BaHCl (P4/nmm): calculated and measured properties

Lattice constant c. Calculations give 7.234 Å with r2SCAN meta-GGA, 7.089 Å with DFT (PBEsol) and 7.283 Å with DFT (PBE). In the lab it is 7.188 Å (PbFCl type) and 7.202 Å (diffraction).

Volume. Calculations give 22.82 Å³/atom with rev-vdW-DF2, 23.36 Å³/atom with r2SCAN meta-GGA, 22.81 Å³/atom with SCAN+rVV10, 24.65 Å³/atom with vdW-DF2, 23.7 Å³/atom with DFT (PBE), 22.41 Å³/atom with vdW-DF-cx, 22.36 Å³/atom with PET-OMAD-S (machine-learned potential), 23.91 Å³/atom with PET-OMat-S (machine-learned potential), 23.65 Å³/atom with MACE-MPA-0 (machine-learned potential), 23.4 Å³/atom with HSE06 hybrid DFT, 22.85 Å³/atom with r2SCAN+rVV10, 23.26 Å³/atom with optB88-vdW, 23.24 Å³/atom with PET-MAD-S 1.6 (machine-learned potential) and 22.2 Å³/atom with DFT (PBEsol). In the lab it is 23.32 Å³/atom (diffraction) and 23.29 Å³/atom (diffraction).

Lattice constant a. Calculations give 4.344 Å with DFT (PBEsol), 4.401 Å with r2SCAN meta-GGA and 4.425 Å with DFT (PBE). Measurements give 4.408 Å (PbFCl type).

Density. Calculations give 4.12 g/cm³ with r2SCAN meta-GGA, 4.19 g/cm³ with r2SCAN+D3, 4.21 g/cm³ with r2SCAN+rVV10, 4.048 g/cm³ with DFT (PBE), 4.21 g/cm³ with rev-vdW-DF2, 4.33 g/cm³ with DFT (PBEsol), 4.11 g/cm³ with HSE06 hybrid DFT and 4.29 g/cm³ with vdW-DF-cx. Measurements give 4.08 g/cm³ (PbClF type, 298 K) and 4.15 g/cm³ (PbFCl type).